First-principles data

At the PET-OMat-S (machine-learned potential) level, GeSi9 in I-4 (remark: without LO-TO splitting) shows a highest zone-center phonon frequency of 499 cm⁻¹.
According to PET-OMat-S (machine-learned potential), N5TaV4 in No. 187 (remark: without LO-TO splitting) has a highest zone-center phonon frequency of 660 cm⁻¹.
According to MACE-MPA-0 (machine-learned potential), ScIn3O6 in R3 (remark: without LO-TO splitting) has a highest zone-center phonon frequency of 584 cm⁻¹.
According to PET-OMAD-S (machine-learned potential), Ga9La2Sc in No. 164 (remark: without LO-TO splitting) has a highest zone-center phonon frequency of 238 cm⁻¹.
At the DFT (PBEsol) level, ordered ZnSe0.5Te0.5 in No. 156 (+3% (0001) biaxial strain) (remark: without LO-TO splitting) shows a highest zone-center phonon frequency of 208 cm⁻¹.
According to DFT (PBE), ordered Mg0.75Zn0.25O in No. 221 (under +3.6% shear between [001] and [110]) (remark: without LO-TO splitting) has a highest zone-center phonon frequency of 507 cm⁻¹.
At the MACE-MPA-0 (machine-learned potential) level, HfO4V in No. 14 (remark: without LO-TO splitting) shows a highest zone-center phonon frequency of 768 cm⁻¹.
According to DFT (r2SCAN), GeC in P3m1 (-4.5% biaxial strain in the (0001) plane) (remark: without LO-TO splitting) has a highest zone-center phonon frequency of 835 cm⁻¹.
At the vdW-DF-C09 level, Al3S4 in No. 227 (remark: without LO-TO splitting) shows a highest zone-center phonon frequency of 399 cm⁻¹.
According to PET-OMat-S+D3(BJ) (machine-learned potential), B2I8Mg in No. 164 (remark: without LO-TO splitting) has a highest zone-center phonon frequency of 532 cm⁻¹.
According to r²SCAN+D3(BJ)-ATM, platinum disulfide in No. 164 (+0.8% (0001) biaxial strain) (remark: doubtful: it relaxed to a cell whose proportions differ from the given one's by over 8%; without LO-TO splitting) has a highest zone-center phonon frequency of 341 cm⁻¹. Experiment gives PtS2 (P-3m1) a highest zone-centre phonon of 343 cm⁻¹ (film, Raman).
At the MACE-MPA-0 (machine-learned potential) level, H2NbSc in No. 47 (remark: without LO-TO splitting) shows a highest zone-center phonon frequency of 1338 cm⁻¹.
At the DFT (PBEsol) level, NiSb2 in Pnnm (+1.6% biaxial strain in the (010) plane) (remark: without LO-TO splitting) shows a highest zone-center phonon frequency of 240 cm⁻¹.
At the AM05 level, B2 MgY in No. 221 (remark: without LO-TO splitting) shows a highest zone-center phonon frequency of 229 cm⁻¹.
At the PBE+D3(BJ) level, AgAuCl5Li3 in No. 44 (remark: without LO-TO splitting) shows a highest zone-center phonon frequency of 313 cm⁻¹.
At the PET-MAD-S 1.6 (machine-learned potential) level, ordered Cd0.5Zn0.5Te in No. 156 (ε_[11-20] = +0.75%, uniaxial) (remark: without LO-TO splitting) shows a highest zone-center phonon frequency of 174 cm⁻¹.